Calculated properties

TiCuAu in Imm2 / DFT (r2SCAN) / bulk elastic modulus: 158 GPa
cubic MgAu$_6$Sb in #225 / r²SCAN+rVV10 / bulk elastic modulus: 129 GPa
orthorhombic NaSr$_2$O in #67 / DFT (r2SCAN) / bulk elastic modulus: 13 GPa
cubic Ni$_2$ZnSn in #225 / DFT (r2SCAN) / bulk elastic modulus: 157 GPa
K2PdF6 in P-3m1 / r²SCAN+rVV10 / bulk elastic modulus: 38 GPa
MAX-phase chromium aluminum carbide / DFT (r2SCAN) / bulk elastic modulus: 167 GPa [lab value: bulk modulus = 166 GPa (compression in a diamond-anvil cell)]
Ti4TaNb5 in P4/mmm / DFT (PBE) / bulk elastic modulus: 140 GPa
MnCrO3(OH) in P21 / r²SCAN+rVV10 / bulk elastic modulus: 207 GPa